Y2NBi (space group P4/nmm), (110) in-plane biaxial strain of -2%; DFT (PBEsol); lowest optical phonon at the zone centre (negative if imaginary) 49.50 cm⁻¹
ZnAl2SnO6 (space group P-3m1), +2.4% biaxial strain in the (0001) plane; rev-vdW-DF2; energy relative to the unstrained cell 10.80 meV/atom; mean in-plane stress, positive in tension 5.819 GPa
NiSi2 (nickel disilicide) (space group Fm-3m), (110) in-plane biaxial strain of -2.25%; HSE06 hybrid DFT; lowest optical phonon at the zone centre (negative if imaginary) 303.7 cm⁻¹
Si (silicon) (space group Ia-3), at p = 4.5 GPa; r2SCAN meta-GGA (remark: metallic, and in good metals electrons carry most of the heat; the lattice part leaves out scattering by electrons, so may be too high); lowest optical phonon at the zone centre (negative if imaginary) 170.8 cm⁻¹; mean lattice thermal conductivity at 300 K 30.14 W/(m K); mean lattice thermal conductivity at 300 K with a single isotope of each element 31.02 W/(m K) [observed: Si (Ia-3) at ambient pressure: thermal conductivity = 20 W/(m K) (polycrystal, 300 K, measured total)]
Zn2SiO4 (space group Pbam); vdW-DF2; hole mass (harmonic mean over directions) 1.256 m_e
Au5In (space group P-62m); DFT-LDA; density of states within about 0.2 eV of the Fermi level 0.288 states/eV per atom
InGa5Al2O12 (space group P1); DFT (PBEsol); transverse speed of sound in a polycrystal 3.624 km/s; elastic Debye temperature 559.6 K
Hg2Zn3S2Se3 (space group R3m); r2SCAN meta-GGA; hole mass (harmonic mean over directions) 0.215 m_e